Computed values

According to PBEsol, tetragonal Cs₂LiSbBr₆ (P4/mmm) has a formation energy of -1.41 eV atom⁻¹.
According to PBEsol, monoclinic In₃Ag₅S₄ (Cm) (at 1 GPa) has a d_max from S to its first coordination shell of 2.777 Å and a change in cell volume of -3.262 %.
According to PBE, TiSi5C6 (P3m1) has a volumetric mass density of 3.295 g/cc, a mean nearest-neighbor separation of 1.908 Å, a lattice parameter a of 3.124 Å, a lattice parameter c of 15.52 Å and a ⟨dNN⟩ (Ti site, 4-fold coordination) of 2.011 Å.
According to r2SCAN+D3(BJ), trigonal TaMoS₃Se (P3m1) (-0.5% biaxial strain in the (0001) plane) has a lattice parameter a of 3.265 Å, a lattice parameter c of 12.43 Å, a volumetric mass density of 6.543 g/cc, a mean nearest-neighbor separation of 2.451 Å, a shortest S–neighbor distance in the first coordination shell of 2.411 Å and a d_max from S to its first coordination shell of 2.455 Å.
At the PBEsol level, MgSc2S4 (Fd-3m) shows a cell volume per atom of 21.1 Å³/atom. As measured, it has a volume of 21.43 Å³/atom (diffraction).
According to PBE+U, Mg2Gd3Tl2 (P63/mmc) has a lattice parameter a of 9.756 Å and a lattice parameter c of 9.787 Å.
According to PET-MAD-S 1.6 (machine-learned potential), Ba2ZrTiO6 (P4mm) (-3% biaxial strain in the (001) plane) has a total energy per atom referenced to zero strain of 26.20 meV per atom and an average in-plane normal stress (+ tensile, − compressive) of -10.22 GPa.
According to LAK, cubic CeZrNi₄ (F4̄3m) (+2% uniaxial strain along [111]) has a density of states within about 0.2 eV of the Fermi energy of 1.312 states/eV per atom.
According to PBE+D3(BJ), hexagonal ZnO (P6₃/mmc) has a volumetric mass density of 4.733 g/cc, a mean nearest-neighbor separation of 1.892 Å, a lattice parameter a of 3.276 Å, a lattice parameter c of 6.143 Å and a minimum Zn–neighbor distance d_min of 1.892 Å. Measurements on ZnO (zincite, P63mc) find a density of 5.6 g/cm³.
According to r2SCAN, tetragonal ScTaO₄ (I4̄m2) has a directionally averaged hole effective mass (harmonic mean) of 1.798 m0.
At the PBEsol level, orthorhombic Hf₂SnO₆ (Immm) shows a volumetric mass density of 9.769 g/cc, a mean nearest-neighbor separation of 2.179 Å, a lattice parameter a of 3.539 Å, a lattice constant b of 5.061 Å, a lattice parameter c of 10.85 Å and a ⟨dNN⟩ (Sn site, 8-fold coordination) of 2.193 Å.
At the r2SCAN level, TiSi3O8 (Fmm2) shows a formation energy of -3.07 eV atom⁻¹.